{"compound": "CsCo2Se2", "space_group": "I4/mmm", "method": "MS-PBEl", "remark": "doubtful: it relaxed to a cell whose proportions differ from the given one's by over 8%", "mean density of states in a window of roughly ±0.2 eV centred on EF [states/eV per atom]": 0.385, "spin polarization P close to the Fermi level [%]": -11.18, "largest local magnetic moment (spin contribution) [μ_B]": 2.188, "measured": "ordered moment 0.772 μB (single crystal, for Co, 10 K, single-crystal neutron diffraction)"}
{"compound": "Sc3Y2Ga2N7", "space_group": "R3m", "system": "-2.4% biaxial strain in the (0001) plane", "method": "r2SCAN meta-GGA", "calculated minimum vertical band gap [eV]": 1.182}
{"compound": "Mg4Sb2S", "space_group": "I4/mmm", "method": "r2SCAN+SOC", "average electron effective mass [m0]": 0.18}
{"compound": "HfPt2Se5Te", "space_group": "P3m1", "system": "-0.75% biaxial strain in the (0001) plane", "method": "r2SCAN+rVV10", "average volume per atom [A^3/atom]": 23.3}
{"compound": "Li2MgSiS2Te2", "space_group": "C2", "method": "r2SCAN meta-GGA", "calculated bandgap energy [eV]": 2.57}
{"compound": "Ru5Ga3", "space_group": "Cmmm", "method": "MACE-MPA-0 (machine-learned potential)", "average volume per atom [A^3/atom]": 14.1}
{"compound": "Ca2CoPt3", "space_group": "R-3m", "method": "MACE-MPA-0 (machine-learned potential)", "remark": "not the ground state; without LO-TO splitting", "highest optical phonon frequency at Γ [cm-1]": 213}
{"compound": "Ti6Pb2O", "space_group": "P-3m1", "method": "r2SCAN meta-GGA", "mean density of states in a window of roughly ±0.2 eV centred on EF [states/eV per atom]": 0.853}